1. Ni6FeMn (P4/mmm, tetragonal): DFT-r2SCAN modulus of rigidity 97 GPa, Young's modulus of elasticity 250 GPa
2. Sc5Y10TlK14S30 (C2/m, monoclinic), gap: HSE06, wavelength: 193, period: 100, width: 28, height: 150: r2SCAN with the gap of HSE06, with independent particles index of refraction of the film at 193 nm 2.18, extinction coefficient k of the film at 193 nm 1.18
3. CoNiGa8 (P4/mmm): DFT-r2SCAN bulk modulus 88 GPa
4. NbTi2Ag2LaO9 (Fmmm, orthorhombic): r2SCANh calculated direct band gap 2.69 eV, calculated E_gap with SO coupling 2.62 eV, D_calc 6.48 g/cc, decomposition energy (negative if stable) 24 meV atom⁻¹
5. ZnCl2(010) surface (Ibam, orthorhombic): r2SCAN+rVV10 surface energy γ 0.11 J/m^2
6. AgDySe2 (I4_1md, tetragonal): DFT-HSE06 (remark: 4f levels left out) calculated direct band gap 2.68 eV, calculated E_gap with SO coupling 1.43 eV
7. RbScO2 (P63/mmc): r2SCAN+rVV10 volume per atom 14.4 A^3/atom [observed: volume = 14.63 Å³/atom (diffraction)]
8. Sc2TeS2 (Immm, orthorhombic): r2SCAN+rVV10 bulk modulus 57 GPa